Q: What does PET-MAD-S 1.6 (machine-learned potential) give for In2NP [P3m1]?
A: The ΔEf is -0.07 eV atom⁻¹.

Task: estimate the rev-vdW-DF2 result for trigonal O₅Sb₂Zn₂ [P3̄m1, No. 164].
Answer: mass per unit volume 6.335 g/cm3, average nearest-neighbour interatomic distance 2.202 Å, cell parameter a 3.318 Å, c 12.49 Å and mean Zn-site bond distance (CN = 6) 2.225 Å

Task: estimate the GGA-PBEsol result for rutile titanium dioxide (remark: doubtful: it includes the strain energy of another functional's geometry).
Answer: ΔEf -3.13 eV atom⁻¹
Experimentally, it has a formation enthalpy of -943.9 kJ/mol (298 K, CODATA review of thermochemical data).

Q: What does GGA-PBE give for tetragonal ordered Sc₀.₆In₀.₂Ga₀.₂N [I4mm, No. 107] (-1% [001] uniaxial strain)?
A: The calculated minimum direct band gap is 0.501 eV.

Task: estimate the BLYP+U result for MnBiS2Cl [C2/m].
Answer: harmonic mean of the directional hole effective masses 0.719 m_e and highest spin moment of any atom 4.594 μ_B

Q: What does PET-OMAD-S (machine-learned potential) give for ScInAl2As4 [P3m1] (+1.5% biaxial strain in the (0001) plane, other dimensions held)?
A: The E(ε) − E(0) is 4.651 meV per atom and the average of the two in-plane principal stresses (tension taken as positive) is 1.909 GPa.

Task: estimate the r²SCAN result for CuInSn [I4mm] (at 2 GPa).
Answer: V/N 20.1 Å³ per atom

Task: estimate the GGA-PBE result for trigonal Ge₅Si₇ [P3m1, No. 156] (biaxial ε∥ = -0.5%, (101̄0) plane).
Answer: V/N 21.5 Å³ per atom

Task: estimate the GGA-PBEsol result for tetragonal sodium iridium oxide Na₄IrO₄ [I4/m, No. 87] (at p = 15 GPa).
Answer: V/N 11.1 Å³ per atom

Q: What does DFT-LDA give for rhombohedral NPY₂ [R3̄m, No. 166] (+1.6% [11̄00] uniaxial strain)?
A: The density of states N(E) averaged over approximately EF ± 0.2 eV is 0.132 states/eV per atom.

Task: estimate the GGA-PBEsol result for rhombohedral silver ferrite [R3̄m, No. 166] (+3% [11̄00] uniaxial strain).
Answer: density of states N(E) averaged over approximately EF ± 0.2 eV 0.789 states/eV per atom, average vF 1.278 10⁵ m/s, DOS spin polarization near EF -89.95 %, highest spin moment of any atom 1.026 μ_B, E(ε) − E(0) 2.812 meV per atom and σ (uniaxial, tension positive) 3.864 GPa

Task: estimate the MACE-MPA-0 (machine-learned potential) result for rhombohedral magnesium aluminum niobium oxide MgAl₂NbO₆ [R32, No. 155].
Answer: lowest zone-centre optic mode frequency (negative when imaginary) -260.6 cm^-1

Task: estimate the MACE-MPA-0 (machine-learned potential) result for TiCu3O4 [P2/m].
Answer: V/N 12.0 Å³ per atom

Q: What does GGA-PBE give for zinc-blende GaAs [F-43m]?
A: The ΔEf is -0.35 eV atom⁻¹.
In the lab, it shows a formation enthalpy of -17 kcal/mol, or -0.369 eV/atom (298 K).

Task: estimate the GGA-PBEsol result for orthorhombic CGe₂Si₃ [Imm2, No. 44] (biaxial ε∥ = +4.5%, (001) plane).
Answer: V/N 17.8 Å³ per atom

Task: estimate the PET-MAD-S 1.6 (machine-learned potential) result for rhombohedral yttrium gallium nitride YGa₄N₅ [R3̄m, No. 166].
Answer: V/N 10.4 Å³ per atom

Q: What does PBE+D3(BJ) give for tetra-auricupride (AuCu) (remark: doubtful: it includes the strain energy of another functional's geometry)?
A: The ΔEf is -0.04 eV atom⁻¹.
As measured, it has a formation enthalpy of -0.0932 eV per atom (at 320 K, by liquid tin solution calorimetry).

Q: What does PET-OMAD-S (machine-learned potential) give for orthorhombic Au-Cd-In compound AuCdIn₈ [C222, No. 21]?
A: The ΔEf is -0.04 eV atom⁻¹.

Q: What does GGA-PBE give for an isolated sheet of BiGeSbTe₄ (ε_biax = +2% in plane) (remark: doubtful: the k-points may have missed a band edge, or a crossing of bands)?
A: The calculated energy band gap is 0.15 eV.

Task: estimate the DFT-LDA result for tetragonal PTO [P4mm, No. 99].
Answer: calculated energy band gap 1.92 eV

Q: What does HSE06@PBE give for trigonal ordered In₀.₅Ga₀.₅Se [P3m1, No. 156] (-1.5% [112̄0] uniaxial strain)?
A: The calculated minimum direct band gap is 1.079 eV.

Q: What does GGA-PBEsol give for orthorhombic GeHf₂O₈Zr [Pmm2, No. 25]?
A: The V/N is 10.8 Å³ per atom.

Q: What does PET-MAD-S 1.6 (machine-learned potential) give for monoclinic hafnia (at p = 5 GPa)?
A: The V/N is 11.3 Å³ per atom.
Experiment gives HfO2 (P21/c) at ambient pressure a volume of 11.53 Å³/atom (diffraction).

Task: estimate the GGA-PBEsol result for rhombohedral scandium indium gallium oxide ScInGa₂O₆ [R3, No. 146].
Answer: conduction-band effective mass 0.30 m_e